{"formula": "Mg3V2O8", "sg": "No. 64", "case": "ε_biax = +1% in the (001) plane, all other strains zero", "xc": "GAM", "calculated minimum direct band gap [eV]": 3.097, "measured": "unstrained Mg3V2O8 (Cmce): optical gap = 3.85 eV (fundamental absorption boundary, optical absorption)"}
{"formula": "ScIn2AlN4", "sg": "No. 160", "xc": "DFT-PBEsol", "lowest zone-center optical phonon frequency (negative if imaginary) [cm-1]": 103.2}
{"formula": "Co3NiFe4", "sg": "No. 229", "xc": "DFT-HSE06", "formation enthalpy [eV per atom]": -0.38}
{"formula": "InAlGa2TeSe3", "sg": "No. 8", "case": "-0.8% equibiaxial strain in (100)", "xc": "r²SCAN+D3(BJ)", "lowest zone-center optical phonon frequency (negative if imaginary) [cm-1]": 48.23}
{"formula": "ZnZr3", "sg": "No. 194", "xc": "PET-OMAD-S (machine-learned potential)", "formation enthalpy [eV per atom]": -0.12}
{"formula": "Y2Ni2GeSi", "sg": "No. 187", "case": "with the lattice vectors of La2Ni2GeSi", "xc": "MGGAC", "DOS near EF (about ±0.2 eV) [states/eV per atom]": 0.818}
{"formula": "rutile-type ZrO2", "sg": "P42/mnm", "case": "at 8 GPa", "xc": "DFT-PBEsol", "volume [Å^3/atom]": 12.3, "measured": "ZrO2 (P21/c) at ambient pressure: volume = 11.70 Å³/atom (diffraction)"}
{"formula": "Cs3AgAuCl2Br3", "sg": "No. 107", "xc": "rMS-RPBEl", "hole conductivity effective mass (directional harmonic mean) [m0]": 2.932}
{"formula": "YCo", "sg": "Cmcm", "case": "on the lattice of YGe", "xc": "PBEsol+DMFT", "largest screened d-shell local moment in the paramagnetic phase [μB]": 0.361, "largest instantaneous d-electron local moment [μB]": 1.504, "m*/m_band": 1.516}
{"formula": "Hf4O2AsTe", "sg": "No. 187", "xc": "BEEF-vdW", "volume [Å^3/atom]": 16.8}
{"formula": "LaAgPt2Al2", "sg": "No. 66", "xc": "PET-OMat-S (machine-learned potential)", "VRH shear modulus G [GPa]": 54.25, "modulus of elasticity (Hill average) [GPa]": 141.2, "highest Gamma-point phonon wavenumber of the calculated cell [cm-1]": 359.2, "Hill-averaged Poisson ratio": 0.301, "speed of sound (longitudinal, polycrystalline) [km/s]": 4.360, "polycrystalline shear wave velocity [km/s]": 2.325}
{"formula": "Mg3ZrAu4", "sg": "No. 229", "case": "with the lattice vectors of Mg3ZrIr4", "xc": "DFT-HSE06", "calculated band-gap energy [eV]": 0.00}
{"formula": "TiS2", "sg": "No. 136", "case": "at 2 GPa", "xc": "HISS", "remark": "doubtful", "calculated minimum direct band gap [eV]": 0.639}
{"formula": "Ag5BrI4", "sg": "I4/mmm", "case": "-1% biaxial strain in the (110) plane", "xc": "DSH+SOC", "calculated minimum direct band gap [eV]": 3.352}
{"formula": "Li3NbS3Te", "sg": "R3m", "case": "+2% biaxial strain in the (0001) plane", "xc": "DFT-PBEsol", "strain energy Es [meV per atom]": 1.078, "⟨σ∥⟩ (tension positive) [GPa]": 0.303}
{"formula": "Ti4ZnInC2", "sg": "No. 187", "xc": "DFT-PBEsol", "elastic constant C33 [GPa]": 240.7, "elastic constant C44 [GPa]": 45.01, "Hill-averaged Poisson ratio": 0.266, "speed of sound (longitudinal, polycrystalline) [km/s]": 6.337, "polycrystalline shear wave velocity [km/s]": 3.578, "θD from elastic constants [K]": 490.9}